At the HSE level, hexagonal Fe3Sn shows an atomic volume of 14.8 Å^3/atom. In the lab, it shows a volume of 13.98 Å³/atom (diffraction).
At the r²SCAN level, Mg4Pd2GaAl (P-6m2, #187) shows an atomic volume of 18.0 Å^3/atom.
At the SevenNet-0 (machine-learned potential) level, SrCO3 (R3m, #160) (-0.75% axial strain in the [0001] direction) shows an atomic volume of 13.4 Å^3/atom. In experiments on unstrained SrCO3 (Pnma), the volume is 12.95 Å³/atom (diffraction).
According to PET-OMAD-S (machine-learned potential), bromellite (BeO) (-0.75% axial strain in the [0001] direction) has an atomic volume of 6.8 Å^3/atom. Measurements on unstrained BeO (P63mc) find a volume of 6.90 Å³/atom (diffraction).
At the BEEF-vdW level, Zr3STe3Se2 (P1) shows an atomic volume of 30.2 Å^3/atom.
According to GGA-PBEsol, NaAg2InCl6 (R3, #146) (-4.5% equibiaxial strain in (0001)) has an atomic volume of 22.9 Å^3/atom.
At the DFT-LDA level, Au2HgPbTe4 (I-42m, #121) shows an atomic volume of 32.2 Å^3/atom.
At the MACE-MPA-0 (machine-learned potential) level, SiGe3 (R3m, #160) (-1.5% equibiaxial strain in (0001)) shows an atomic volume of 22.0 Å^3/atom.
At the MACE-MPA-0 (machine-learned potential) level, Pt5Ag4 (I4/mmm, #139) shows an atomic volume of 16.4 Å^3/atom.
At the HSE level, Ba4CuZn (P4/mmm) shows an atomic volume of 43.3 Å^3/atom.
At the r²SCAN50+SOC level, SnGeSi6 (Pm, #6) shows an atomic volume of 21.5 Å^3/atom.
At the r²SCAN level, RhCu2In (P4/mmm, #123) (+1.2% axial strain in the [001] direction) shows an atomic volume of 14.2 Å^3/atom.